Calculated properties

PrMo2Si2C [P4/mmm], -1.5% biaxial strain in the (001) plane by MACE-MPA-0 (machine-learned potential) -> energy difference ΔE with respect to the unstrained lattice 10.11 meV per atom, mean biaxial stress (tension positive) -6.902 GPa
InBi [P4/nmm], -1% uniaxial strain along [110] by MACE-MPA-0 (machine-learned potential) (remark: doubtful: it relaxed to a cell whose proportions differ from the given one's by over 8%) -> volume per atom 31.8 Å³ per atom; vs measured: unstrained InBi (P4/nmm): volume 29.88 Å³/atom (diffraction)
KZnCoH6 [P312, No. 149] by DFT-PBEsol -> unit-cell parameter a 4.406 Å, unit-cell parameter c 5.605 Å, ρ_calc 2.986 g/cm³, average distance from each atom to its closest neighbor 1.674 Å, minimum first-shell coordination distance d_min of K 2.480 Å, maximum first-shell K–neighbour separation r_max 2.480 Å
MnPtPdAl [F-43m, No. 216], under an applied pressure of 4 GPa by CHGNet 0.3.0 (machine-learned potential) -> volume per atom 14.3 Å³ per atom
CaTlO6I [P312] by DFT-PBEsol (remark: without LO-TO splitting) -> highest-frequency Γ mode without LO–TO splitting 673 1/cm
AlBN2 [P-4m2] by DFT-PBEsol -> volume per atom 8.0 Å³ per atom
Cu4FeAl5 [P4/mmm, No. 123] by DFT (r2SCAN) -> electronic DOS in a window of about ±0.2 eV centered on the Fermi energy 0.202 states/eV per atom
Hf3FeCo2 [P-3m1, No. 164] by DFT-PBEsol -> magnetic moment per atom 0.32 μB/atom
AgGa2PSe2 [I-4m2, No. 119] by DFT-PBEsol -> volume per atom 22.8 Å³ per atom
Ag5Te2Se [C2/c, No. 15], -1.2% equibiaxial strain in (001) by DFT-PBEsol -> energy difference ΔE with respect to the unstrained lattice 1.649 meV per atom, mean biaxial stress (tension positive) -0.868 GPa
CuGe2SSe2 [P3m1, No. 156] by DFT-PBEsol -> E_f -0.20 eV/atom
Cr2Al [I4/mcm, No. 140] by DFT (r2SCAN) -> electronic DOS in a window of about ±0.2 eV centered on the Fermi energy 0.937 states/eV per atom
Ba3GeAlSn2 [Imm2], -4.5% uniaxial strain along [100] by DFT (r2SCAN) -> maximum first-shell Al–neighbour separation r_max 2.669 Å, strain averaged over the two transverse directions 1.003 %
Sr2MnTaO6 [Fm-3m] by SevenNet-l3i5 (machine-learned potential) -> volume per atom 13.0 Å³ per atom
UCo4Sn [F-43m, No. 216], +1.5% [111] uniaxial strain, lateral dimensions fixed by r2SCAN+SOC -> electronic DOS in a window of about ±0.2 eV centered on the Fermi energy 1.110 states/eV per atom
ZnAl2Se4 (zinc aluminum selenide) [R-3m, No. 166] by r2SCAN+D4 -> calculated band gap Eg 1.49 eV; vs measured: ZnAl2Se4 (I-4): band gap 3.52 eV (13 K, optical energy gap)
Zn4Hg3Se3Te4 [R3m, No. 160], -2% equibiaxial strain in (0001) by SevenNet-0 (machine-learned potential) -> energy difference ΔE with respect to the unstrained lattice 4.629 meV per atom, mean biaxial stress (tension positive) -1.267 GPa
HgZn4S2Se3 [R3m, No. 160], (10-10) in-plane biaxial strain of -2.4%, no out-of-plane cell relaxation by hybrid DFT (HSE06) -> average distance from each atom to its closest neighbor 2.380 Å, minimum first-shell coordination distance d_min of Zn 2.304 Å, maximum first-shell Zn–neighbour separation r_max 2.436 Å
Na3PTe4 [Pmn21, No. 31] by hybrid DFT (HSE06) -> volume per atom 33.4 Å³ per atom
MoCo2Pt [I4/mmm, No. 139], under an applied pressure of 7.5 GPa by DFT (LDA) -> electronic DOS in a window of about ±0.4 eV centered on the Fermi energy 1.224 states/eV per atom, maximum local spin moment 0.419 μB
CuCrO2 (cuprous chromite) [P63/mmc, No. 194] by hybrid DFT (HSE06) -> calculated band gap Eg 3.08 eV; vs measured: CuCrO2 (R-3m): band gap 3.2 eV
MnC18N5H16O4 [P-1], +3% uniaxial strain along [001] by hybrid DFT (HSE06) -> calculated band gap Eg 2.81 eV
Ga2AsBi [I-42d, No. 122], under an applied pressure of 4.5 GPa by DFT-PBEsol -> volume per atom 24.9 Å³ per atom
Pt3Ni3Ge4 [Cm, No. 8] by DFT (r2SCAN) -> E_f -0.36 eV/atom